Simulation summary

According to PET-OMat-S (machine-learned potential), cubic MgNV3 (Pm-3m, #221) has a Hill-averaged shear modulus G_H of 40.50 GPa, a Hill-averaged Young's modulus of 112.3 GPa, an elastic constant C11 of 220.0 GPa, an elastic constant C12 of 138.1 GPa, an elastic constant C44 of 40.20 GPa and an isotropic Poisson ratio (VRH) of 0.387. According to PET-OMAD-S (machine-learned potential), orthorhombic Cd2SSn2Te3 (Pmmm, #47) has a Hill-averaged shear modulus G_H of 24.20 GPa, a Hill-averaged Young's modulus of 62.53 GPa, an isotropic Poisson ratio (VRH) of 0.292, a longitudinal sound velocity v_l (polycrystalline) of 3.490 km/s, a v_t (polycrystal) of 1.891 km/s and a Debye temperature derived from elastic moduli of 209.7 K. According to r²SCAN, AgCu3Bi3 (I4mm) has an average volume per atom of 21.1 Å3/atom. According to PBEsol+DMFT, hexagonal Al3PtTi2 (P6_3/mmc, #194) has a maximum long-time d-shell magnetic moment in the paramagnetic phase of 0.457 μB, a largest unscreened (instantaneous) d-shell local moment of 1.692 μB and a ratio of the quasiparticle effective mass to the band mass of 1.352. At the r²SCAN level, V2MnSn5Si (C2) (+2.4% biaxial strain in the (001) plane) shows a density of states within about 0.2 eV of the Fermi energy of 0.617 states/eV per atom, a spin polarization P close to the Fermi level of 6.79 %, a maximum site-projected spin moment of 3.645 μB, an energy relative to the unstrained structure of 1.933 meV per atom and an avg. in-plane stress (+ = tension) of 0.647 GPa. At the GGA-PBE level, TaCoGe (Pnma) shows a theoretical band gap on the k-point mesh, which may exceed the true gap (0 if below 0.1 eV) of 0.00 eV. At the GGA-PBEsol level, trigonal potassium germanium fluoride (P-3m1, #164) (remark: without LO-TO splitting) shows a top zone-centre optical mode of 583 cm-1. As measured, K2GeF6 (P-3m1) has a highest zone-centre phonon of 630 cm⁻¹ (powder, Raman). According to GGA-PBEsol, tetragonal Co5Mo3 (P4/mmm, #123) (remark: doubtful: it relaxed to a cell whose proportions differ from the given one's by over 8%) has a formation energy per atom of 0.12 eV/atom. According to rev-vdW-DF2, trigonal Cl6GeMn2 (P-31m, #162) has a softest optical mode frequency at q = 0 (negative if unstable) of 45.92 cm-1. At the r²SCAN level, Pb2SiO4 (Pnma) shows a distance from O to its farthest first-shell neighbor of 1.653 Å. According to GW (G0W0 from r2SCAN), trigonal AlAs2In (P3m1, #156) (under biaxial strain of -3% in the (11-20) plane) has a theoretical bandgap energy of 1.49 eV. At the GGA-PBEsol level, tetragonal BCCu2In2Rh4 (I4/mmm, #139) shows a softest optical mode frequency at q = 0 (negative if unstable) of 15.20 cm-1.